[PET-OMat-S (machine-learned potential)] Cd3PSb in Pmm2: V/N = 28.0 Å³ per atom
[SevenNet-l3i5 (machine-learned potential)] ordered ZnSe0.75Te0.25 in P3m1: V/N = 25.2 Å³ per atom
[rigid-ion Morse (force field)] Mg2GeO4 in Fd-3m: V/N = 10.4 Å³ per atom [measured: volume = 10.01 Å³/atom (diffraction)]
[MACE-MPA-0 (machine-learned potential)] wurtzite AlP in P6_3mc: V/N = 20.8 Å³ per atom
[PBEsol] Sr3Zr3In2N2 in P-4m2, biaxial ε∥ = -2.4%, (001) plane: V/N = 21.1 Å³ per atom
[LDA] ZnSnP2 in Fdd2, I-4 order: V/N = 21.8 Å³ per atom
[MACE-MPA-0 (machine-learned potential)] wurtzite InSb: V/N = 36.1 Å³ per atom [measured: InSb (F-43m): volume = 33.98 Å³/atom (diffraction)]
[CHGNet 0.3.0 (machine-learned potential)] BaMnSb2 in I4/mmm, biaxial ε∥ = +1.2%, (100) plane: V/N = 30.9 Å³ per atom [measured: unstrained BaMnSb2 (I4/mmm): volume = 31.22 Å³/atom (diffraction)]
[PW91] Sr2ZrSnO6 in P4/mmm: V/N = 14.3 Å³ per atom
[PBEsol] CsVMo2O8 in P-3m1: V/N = 18.4 Å³ per atom [measured: volume = 18.45 Å³/atom (diffraction)]
[MACE-MPA-0 (machine-learned potential)] ordered Na0.5Li0.5LaHf2O6 in P1: V/N = 13.3 Å³ per atom
[PBEsol] gamma-CuTi-type ZrAg: V/N = 19.4 Å³ per atom [measured: volume = 19.85 Å³/atom (diffraction)]